1. MgCa₃O₄ (Cmmm), manganese in an interstitial position (Mnᵢ): the study of a defect (r²SCAN, against HSE06's band edges) defect formation enthalpy at mid-gap EF under the growth conditions most favourable to the defect 2.38 eV, interstitial formation energy at mid-gap (elemental reference) 2.38 eV
2. WFe₂O₆ (P4₂/mnm): r²SCAN+U theoretical band gap 2.3 eV
3. W₃B₂ (Cmmm), face: (0 2 1): a learned potential, on slabs that it relaxed and DFT didn't area-weighted surface energy of the Wulff shape (MLIP-relaxed slabs, no DFT relaxation) 3.35 J/m², Wulff area fraction of the main facet family from slabs relaxed with a machine-learning potential but not with DFT 46.9 %, flatness of the Wulff polyhedron based on surface slabs relaxed only with a machine-learned force field 1.03, equilibrium morphology elongation (slabs optimised with an ML potential, not with DFT) 1.01, Wulff shape sphericity (MLIP-relaxed slabs, no DFT relaxation) 0.94, A({021})/A_total in the Wulff construction (slabs relaxed by MLIP only, not DFT) 1 %
4. MgBaTe₂ (Pnma), (102) surface plane: DFT-r2SCAN surface energy per unit area 0.5 J/m²
5. ilmenite-type SnMgO₃ (R3̄): r²SCAN+U, scaled to measurement r²SCAN+U emission energy Eem of Mn²⁺ 1.93 eV
6. BiAu3(NO2)4(NO3)16 (P-1), (1-11) surface: r²SCAN+rVV10 surface energy per unit area 0.2 J/m²
7. In₅Pd₇ (C2/m), (221) surface plane: DFT-r2SCAN surface energy per unit area 1.0 J/m²
8. Zn₄TeSe₃ (R3m), fluorine in an interstitial position (Fᵢ): r²SCAN+rVV10 binding energy (BE) of one additional F atom 2.17 eV, volume change on inserting one F atom 1.7 Å3, net cell magnetic moment change ΔM for one added F atom 0.00 μB
9. Fe3AlSi2 (P4/mmm): DFT-r2SCAN V/N 11 Å³/atom
10. Na₂ICl (R3̄m): r²SCAN+rVV10 theoretical band gap 3.8 eV
11. RuSi₄P₄ (P1), (11̄0) surface plane: DFT-r2SCAN (remark: may be polar) surface energy per unit area 1.5 J/m²
12. NbSc₂B₆ (P6/mmm): DFT-r2SCAN bulk modulus 231 GPa
13. Fe2Ni8Ge (C2/m), (112) surface: DFT-r2SCAN surface energy per unit area 2.0 J/m²
14. Ti₃Ca₂O₈ (C2/m), (100) surface plane, atoms: as cut, against: water: band alignment (HSE06, as a correction to r²SCAN+rVV10) CBM energy above the H⁺/H₂ level at pH 7 (HSE06) 5.85 eV, E(O₂/H₂O) − EV (HSE06, pH 7) -2.66 eV, lower of the HSE06 driving forces for hydrogen and oxygen evolution at pH 7 -2.66 eV
15. Fe₃B₂ (P4/mbm), (201) surface plane: DFT-r2SCAN adsorption energy E_ads of O at the r2SCAN level -1.13 eV, adsorption energy E_ads of N at the r2SCAN level -1.03 eV, r2SCAN adsorption energy of N relative to that of O 0.102 eV
16. CsYZnTe3 (Cmcm): DFT-r2SCAN V/N 37 Å³/atom [experimental value: volume 35.46 Å³/atom (153 K, diffraction)]
17. MgY₄S₂ (Cmcm): r²SCAN+rVV10 surface energy γ of the lowest-energy face in its most stable termination 0.96 J/m², work function of the most stable termination of the lowest-energy surface 3.23 eV
18. CoFeSi (Pnma): DFT-r2SCAN volumetric mass density 7.17 g cm⁻³, E_hull (compound itself excluded from the hull) 130 meV per atom, E_coh 4.94 eV per atom, D(EF) 0.63 per eV per atom
19. rocksalt RbCl: r²SCAN+rVV10 bulk modulus 19 GPa [experimental value: bulk modulus 15.6 GPa (NaCl structure, 298 K, adiabatic)]
20. K3Cr(O2)4 (I-42m): r²SCAN+U ΔHf -1.3 eV per atom
21. BaB₆ (Pm3̄m), (100) surface plane: DFT-r2SCAN surface energy per unit area 2.5 J/m²
22. Au₅Pm₃ (P6̄2m), (112̄1) surface plane: the study of adsorption in HSE06 (starting from r²SCAN's structures) HSE06 adsorption energy of H -0.473 eV, ΔE_ads(CO) at the HSE06 level -1.48 eV, difference in adsorption energy (H minus CO) at the HSE06 level 1.01 eV
23. Ni₄PrB (P6/mmm), (101̄2) surface plane, spin polarization neglected: RPBE vacuum work function 3.8 eV
24. Ni₅Ge₂ (P6₃cm): DFT-r2SCAN average vacancy-set energy 0.78 eV